{"formula": "V3Se", "sg": "I-42m", "xc": "r²SCAN+D3(BJ)-ATM", "DOS within ~0.4 eV of E_F [states/eV per atom]": 0.835}
{"formula": "CaInSn", "sg": "P63/mmc", "case": "pressure: 1 GPa", "xc": "r2SCAN meta-GGA", "change in cell volume [%]": -2.254}
{"formula": "NbV3", "sg": "P4/nmm", "xc": "HSE06 hybrid DFT", "DOS within ~0.2 eV of E_F [states/eV per atom]": 1.025}
{"formula": "ordered Zr0.5Ti0.5GeSe", "sg": "P4mm", "xc": "PBEsol+SOC", "remark": "doubtful: it includes the strain energy of another functional's geometry", "heat of formation [eV per atom]": -0.99}
{"formula": "FeIr7", "sg": "Fm-3m", "xc": "MACE-MPA-0 (machine-learned potential)", "remark": "not the ground state", "bulk modulus B_0 [GPa]": 374}
{"formula": "C10H4N2S2", "sg": "P21/c", "case": "+1% biaxial strain in the (010) plane", "xc": "rVV10", "electron band mass [m0]": 2.37}
{"formula": "rock-salt magnesium oxide", "xc": "rev-vdW-DF2", "Hill shear modulus [GPa]": 128.4, "Young's modulus (Voigt–Reuss–Hill average) [GPa]": 303.5, "Poisson's ratio (Voigt–Reuss–Hill average)": 0.182, "polycrystalline P-wave velocity [km/s]": 9.635, "shear sound speed (polycrystalline) [km/s]": 6.006, "Debye temperature (elastic) [K]": 933.5, "experiment": "shear modulus = 130 GPa, Young's modulus = 305 GPa (polycrystal, fully dense), Poisson's ratio = 0.18 (295 K, Voigt-Reuss-Hill average of measured elastic constants), longitudinal speed of sound = 9.699 km/s (rock salt, 298 K, Hill average of single-crystal elastic constants, ultrasonic pulse), transverse speed of sound = 6.01 km/s (periclase, 298 K, isotropic average from elastic moduli), Debye temperature = 945 K (300 K, from elastic constants)"}
{"formula": "Cd2HgO3", "sg": "C2/m", "xc": "optB88-vdW", "computed band gap [eV]": 0.00}